According to HSE06, In2CaP2 [P6_3/mmc] has a calculated minimum direct energy gap of 1.25 eV and a calculated band gap with SOC of 1.12 eV.

According to r2SCAN, Rb2SiS4 [C2/m] has a r2SCAN-calculated gap in the absence of spin-orbit effects of 2.83 eV.

According to r2SCAN, Al9Co3Nd2 [Cmcm] has a density of states at the Fermi energy of 0.45 per eV per atom.

According to GW (G0W0 from r²SCAN), K2SnAs2S6 [P-3] has a calculated minimum direct energy gap of 2.53 eV, a quasiparticle residue at the top of the valence band of 0.75, a quasiparticle renormalization factor Z at the CBM of 0.78, a calculated band gap with SOC of 2.24 eV and a calculated minimum direct band gap with spin-orbit coupling of 2.53 eV. In experiments on K2SnAs2S6 (P-3), the band gap is 1.89 eV (powder, diffuse reflectance).